{"compound": "tetragonal TiCdO₂Te", "space_group": "P4/mmm, No. 123", "method": "MACE-MPA-0 (machine-learned potential)", "lowest optical-branch frequency at the BZ center (negative for an imaginary mode) [1/cm]": -337.1}
{"compound": "tetragonal TaBiSr₂O₆", "space_group": "I4/m, No. 87", "method": "DFT-PBEsol", "theoretical band gap [eV]": 2.59}
{"compound": "tetragonal NbHf₃O₈", "space_group": "P4̄m2, No. 115", "system": "+1.6% biaxial (110) strain at constant perpendicular cell length", "method": "DFT-PBE", "remark": "doubtful: the average over energy may be far from the value at the Fermi level itself, and can even change the other way", "density of states within about 0.4 eV of the Fermi energy [states/eV per atom]": 0.260}
{"compound": "orthorhombic Ru₅Si₃", "space_group": "Pbam, No. 55", "system": "+0.8% (001) biaxial strain", "method": "PET-OMat-S (machine-learned potential)", "energy difference ΔE with respect to the unstrained lattice [meV per atom]": 1.680, "avg. in-plane stress (+ = tension) [GPa]": 2.487}
{"compound": "orthorhombic NbTi₃Si₂Ge₂", "space_group": "Pmmm, No. 47", "method": "DFT-r2SCAN", "distance from Ti to its farthest first-shell neighbor [Å]": 2.980}
{"compound": "monoclinic SnSiO₄", "space_group": "C2, No. 5", "system": "pressure: 2 GPa", "method": "PBE+D3(BJ)", "theoretical band gap [eV]": 3.14}
{"compound": "monoclinic Sn₃SiO₈", "space_group": "P2/m, No. 10", "system": "pressure: 10 GPa", "method": "DFT-PBEsol", "volume per atom [Å^3/atom]": 10.6}
{"compound": "Hf2AlC MAX phase", "space_group": "P63/mmc", "method": "rev-vdW-DF2", "volume per atom [Å^3/atom]": 16.4}
{"compound": "rock-salt HfN", "space_group": "Fm-3m", "experiment": "bulk modulus = 260 GPa", "method": "DFT-PBEsol", "bulk modulus B_0 [GPa]": 294}
{"compound": "RuCo2Pt3Ni2", "space_group": "P4mm", "method": "DFT-PBEsol", "volume per atom [Å^3/atom]": 12.6}
{"compound": "NiCu3", "space_group": "Cmmm", "method": "DFT-PBEsol", "density of states within about 0.2 eV of the Fermi energy [states/eV per atom]": 0.522, "average v_F [10⁵ m/s]": 4.754}
{"compound": "hexagonal Co₆WNb", "space_group": "P6̄m2, No. 187", "method": "DFT-PBEsol", "volume per atom [Å^3/atom]": 11.3}
{"compound": "tetragonal In₃NAs₂", "space_group": "I4̄m2, No. 119", "method": "DFT-PBE", "lowest optical-branch frequency at the BZ center (negative for an imaginary mode) [1/cm]": 40.14}
{"compound": "orthorhombic Si₇C₃", "space_group": "Imm2, No. 44", "system": "pressure: 4 GPa", "method": "DFT-PBEsol", "distance from C to its farthest first-shell neighbor [Å]": 1.954, "change in cell volume [%]": -2.932}
{"compound": "orthorhombic In₄PSb₃", "space_group": "Pmm2, No. 25", "method": "PET-MAD-S 1.6 (machine-learned potential)", "lowest optical-branch frequency at the BZ center (negative for an imaginary mode) [1/cm]": 42.70}
{"compound": "hexagonal BN", "system": "-2% axial strain in the [112̄0] direction", "experiment": "BN (hexagonal (layered), P63/mmc): smallest direct gap = 6.42 eV (film, 300 K, photocurrent excitation spectroscopy)", "method": "GW (G₀W₀@PBE)", "theoretical minimum direct energy gap [eV]": 5.193}
{"compound": "trigonal Pb₂SiGe₃", "space_group": "P3m1, No. 156", "system": "+3% biaxial (0001) strain at constant perpendicular cell length", "method": "DFT-PBE", "density of states within about 0.2 eV of the Fermi energy [states/eV per atom]": 0.193, "avg. in-plane stress (+ = tension) [GPa]": 2.553}
{"compound": "trigonal Mg₃CdS₃Se", "space_group": "P3m1, No. 156", "method": "DFT-PBEsol", "theoretical minimum direct energy gap [eV]": 2.062}
{"compound": "rhombohedral Al₄GaSc₃O₁₂", "space_group": "R3, No. 146", "method": "DFT-PBEsol", "volume per atom [Å^3/atom]": 9.6}
{"compound": "tetragonal CdMgS₂", "space_group": "I4̄2d, No. 122", "method": "SevenNet-l3i5+D3(BJ) (machine-learned potential)", "bulk modulus B_0 [GPa]": 58}
{"compound": "tetragonal TaLuO₄", "space_group": "P4̄m2, No. 115", "system": "pressure: 6 GPa", "experiment": "TaLuO4 (P2/c) at ambient pressure: volume = 11.92 Å³/atom (diffraction)", "method": "DFT-r2SCAN", "volume per atom [Å^3/atom]": 10.7}
{"compound": "tetragonal SnTiBa₂O₆", "space_group": "P4/mmm, No. 123", "system": "+0.8% (001) biaxial strain", "method": "SCAN", "energy difference ΔE with respect to the unstrained lattice [meV per atom]": 1.709, "avg. in-plane stress (+ = tension) [GPa]": 2.666}
{"compound": "cubic MoSrO₃", "method": "DFT-PBE", "volume per atom [Å^3/atom]": 12.9}
{"compound": "rhombohedral In₄NPSb₂", "space_group": "R3m, No. 160", "method": "PET-MAD-S 1.6 (machine-learned potential)", "E_form [eV atom⁻¹]": 0.01}